Simulation summary

Task: estimate the CAM-B3LYP result for monoclinic AuRb3CsICl2 in Pm, no. 6.
Answer: computed smallest direct gap 6.282 eV

Q: What does DFT-PBEsol give for trigonal ZnCd2Te3 in P3m1, no. 156 ((0001) plane strained biaxially by +1%)?
A: The energy relative to the unstrained cell is 1.518 meV/atom and the mean in-plane stress, positive in tension is 0.752 GPa.

Task: estimate the DFT-PBEsol result for tetragonal Ti2HfScP2 in I4mm, no. 107.
Answer: lowest optical phonon at the zone centre (negative if imaginary) 144.3 cm⁻¹, resistivity from phonons at 300 K (in the basal plane) 24.04 μΩ cm, resistivity from phonons at 300 K (along c) 58.80 μΩ cm, electron-phonon coupling constant λ 0.430 and electrons' mean free path at 300 K 4.939 nm

Q: What does MS1 give for beta-Si3N4 (uniaxial strain ε = -1.5% along [11-20])?
A: The energy relative to the unstrained cell is 2.722 meV/atom and the uniaxial stress, positive in tension is -4.963 GPa.

Q: What does DFT-PBEsol give for hexagonal GaInZn4O7 in P6_3/mmc, no. 194?
A: The lowest optical phonon at the zone centre (negative if imaginary) is 25.06 cm⁻¹.

Task: estimate the DFT-r2SCAN result for hexagonal Al5V in P6_322, no. 182.
Answer: density of states within about 0.4 eV of the Fermi level 0.570 states/eV per atom, shear modulus (Hill average) 76.62 GPa, Young's modulus (Hill average) 188.9 GPa, elastic constant C11 204.5 GPa, elastic constant C12 68.27 GPa and elastic constant C13 70.91 GPa

Q: What does DFT-r2SCAN give for TiNiCuIn in F-43m?
A: The density of states within about 0.2 eV of the Fermi level is 0.484 states/eV per atom and the mean Fermi velocity is 3.373 10⁵ m/s.

Task: estimate the HSE06+D3 result for trigonal SeAsPO6F2 in P3, no. 143.
Answer: density 3.485 g/cm³, mean distance to the nearest neighbour 1.633 Å, lattice constant a 5.046 Å, lattice constant c 6.891 Å, mean distance from P to its 4 nearest neighbours 1.523 Å and mean distance from As to its 4 nearest neighbours 1.680 Å

Task: estimate the SevenNet-0+D3(BJ) (machine-learned potential) result for monoclinic Fe2RuOsP8 in C2/m, no. 12 (uniaxial strain ε = +1% along [001]).
Answer: energy relative to the unstrained cell 0.864 meV/atom and uniaxial stress, positive in tension 2.180 GPa

Task: estimate the DFT-PBEsol result for tetragonal AlAgMgCaS4 in I-4, no. 82.
Answer: static dielectric constant 7.6

Q: What does DFT-HSE06 give for LuTiGe in P4/nmm?
A: The density of states within about 0.2 eV of the Fermi level is 0.578 states/eV per atom.

Q: What does DD-r2SCANH give for trigonal ZnS in P3m1, no. 156 ((10-10) plane strained biaxially by -1%)?
A: The computed band gap is 3.94 eV.
In the lab, unstrained ZnS (phase not stated) shows a band gap of 3.54 eV (298 K).

Task: estimate the DFT-PBEsol result for rhombohedral Bi3GaAl2Rb3H3 in R3, no. 146 (uniaxial strain ε = +1% along [1-100]) (remark: without LO-TO splitting).
Answer: highest zone-center phonon 1553 cm-1

Q: What does EV93 give for cubic GaAgFr2F6 in Fm-3m, no. 225?
A: The computed band gap is 3.36 eV.

Q: What does DFT-r2SCAN give for tetragonal LaPtGe2Al in I4mm, no. 107?
A: The formation energy is -0.86 eV/atom.

Q: What does DFT-HSE06 give for CuAuZnGeS4 in I-4?
A: The formation energy is -0.44 eV/atom.

Task: estimate the r2SCAN+D4 result for 3C-SiC in F-43m, no. 216 ([110]–[001] shear strain: +2.25%) (remark: without LO-TO splitting).
Answer: highest zone-center phonon 817 cm-1
In the lab, unstrained SiC (3C (zinc blende), F-43m) shows a highest zone-centre phonon of 797.5 cm⁻¹ (292 K, FTIR reflectance).

Q: What does DFT-HSE06 give for cubic Cu3Pt in Pm-3m, no. 221 ((001) plane strained biaxially by +1.2%)?
A: The density of states within about 0.2 eV of the Fermi level is 0.283 states/eV per atom, the energy relative to the unstrained cell is 1.506 meV/atom and the mean in-plane stress, positive in tension is 1.376 GPa.

Task: estimate the MS-B86bl result for monoclinic Ge4Si3C in Pm, no. 6.
Answer: density of states within about 0.4 eV of the Fermi level 0.115 states/eV per atom

Q: What does PET-OMat-S (machine-learned potential) give for cubic NbFeF6 in Fm-3m, no. 225 ((001) plane strained biaxially by -0.5%) (remark: without LO-TO splitting)?
A: The highest zone-center phonon is 630 cm-1.

Task: estimate the DFT-PBEsol result for hexagonal AcRbS2 in P6_3/mmc, no. 194.
Answer: computed smallest direct gap 2.811 eV

Q: What does MACE-MPA-0 (machine-learned potential) give for tetragonal TiZrBa2N4 in P4mm, no. 99 ((001) plane strained biaxially by +2.4%)?
A: The energy relative to the unstrained cell is 12.51 meV/atom and the mean in-plane stress, positive in tension is 4.654 GPa.

Task: estimate the r2SCAN+rVV10 result for L12 Pd3Ti in Pm-3m, no. 221 (remark: doubtful: the average over energy may be far from the value at the Fermi level itself, and can even change the other way).
Answer: density of states within about 0.2 eV of the Fermi level 0.482 states/eV per atom

Task: estimate the DFT-r2SCAN result for marcasite-type RuN2.
Answer: lattice constant a 4.065 Å, lattice constant b 4.888 Å, lattice constant c 2.711 Å, density 7.959 g/cm³ and mean distance to the nearest neighbour 1.574 Å
As measured, it has a = 4.073, b = 4.888, c = 2.707 Å (on the paper's own axes).